Calculated properties

We ran vdW-DF3-opt1 on the ordered AlAs<sub>0.5</sub>Sb<sub>0.5</sub>(11-20) surface (No. 156) (10.4 Å thin film) and found that its electron affinity is 4.03 eV.
When InSTi<sub>2</sub> (No. 166) is calculated with hybrid DFT (HSE06), the density of states within about 0.4 eV of the Fermi level is 0.619 states/eV per atom, the shear modulus (Hill average) is 51.15 GPa, the Young's modulus (Hill average) is 132.3 GPa, the elastic constant C11 is 174.6 GPa, the elastic constant C12 is 68.73 GPa and the elastic constant C13 is 72.71 GPa.
When V substituting for Ga in wurtzite GaP (P63mc) (1 in 18) is calculated with DFT (PBEsol), the net spin moment of the cell is 2 μB and the largest spin moment on one atom is 1.610 μB.
We ran MACE-MPA-0 (machine-learned potential) on a Ga atom occupying a Ge lattice site in Ge<sub>3</sub>Y<sub>5</sub> (No. 193) (substitution level 1/12) and found that its substitution energy is 0.79 eV.
We ran SOGGA on a neutral vacant Hf site (15-fold site) in Hf<sub>2</sub>RuSi<sub>2</sub> (No. 12) (calculated in a cell of 30 atoms) and found that its density of states within about 0.4 eV of the Fermi level is 0.517 states/eV per atom.
We ran MS-B86bl on the (100) surface of Pb3SSeTe (C2/m) (13.0 Å film) and found that its ionization potential is 4.31 eV.
When a Cd atom occupying a Ga lattice site in Ga<sub>2</sub>Hf<sub>6</sub>Ru (No. 189) (substitution level 1/6) is calculated with SCAN+rVV10, the density of states within about 0.4 eV of the Fermi level is 0.989 states/eV per atom.
We ran DFT (PBEsol) on Cr substituting for Zn in Cu2ZnSnS4 (I-42m) (1 in 5) and found that its substitution energy is 1.29 eV.
When GeMg<sub>4</sub>N<sub>8</sub>Sn<sub>3</sub> (No. 1) is calculated with DFT (r2SCAN), the hole mass (harmonic mean over directions) is 0.534 m_e and the energy of mixing from MgGeN2 and MgSnN2 in the Pna21 structure is 9.821 meV/atom.
In the lab, bulk Li2O3Zr (C2/c) shows a smallest direct gap of 5.5 eV (powder, UV-vis diffuse reflectance). When the Li<sub>2</sub>O<sub>3</sub>Zr(010) surface (No. 65) (4.7 Å thin film) is calculated with hybrid DFT (HSE06), the calculated band gap is 5.28 eV.
When the CuMg<sub>6</sub>Pd<sub>2</sub>(11-20) surface (No. 164) (9.1 Å thin film) is calculated with DFT (r2SCAN), the surface energy is 0.93 J/m2.
We ran DFT (r2SCAN) on Ta2VNi6Zn3 (Cmmm) and found that its bulk modulus is 192 GPa.